DFT results

Sn₅Si₂C (No. 156) by GFN1-xTB (tight binding) -> lowest optical phonon at the zone centre (negative if imaginary) -34.77 cm⁻¹
HfZrPb (No. 129) by HSEsol -> theoretical band gap 0.0 eV
TlSiP (No. 160) by r2SCAN+D3(BJ) (remark: doubtful: the gap is so narrow that the bands may be crossed or inverted) -> theoretical smallest direct gap 0.032 eV
NiCu2 (Cmcm) by DFT-PBEsol -> volume 11 Å³/atom
PtIr2Cu3 (P-6m2) by HSE03 -> volume 13 Å³/atom
ZnAl2B6 (P6/mmm) by HSE12s+SOC -> density of states within about 0.2 eV of the Fermi level 0.081 states/eV per atom
Ti₄AuC₂S (No. 187) by DFT (LDA) -> volume 13 Å³/atom
ZnCdSe₂ (No. 8) by DFT-HSE06 -> theoretical band gap 1.8 eV; vs experimental value: ZnCdSe2 (alloy, F-43m): band gap 2.1 eV (experimental value quoted from Adachi's 2009 compilation)